crystal & space group & theory & result & measured \\
\hline
monoclinic Li$_{3}$NbO$_{4}$ & P2/c & r²SCAN & formation energy from the elements -2.62 eV/atom & - \\
MoP2O7 & Pa-3 & r2SCAN+U & average volume per atom 14.2 A^3/atom & volume 12.53 Å³/atom (diffraction) \\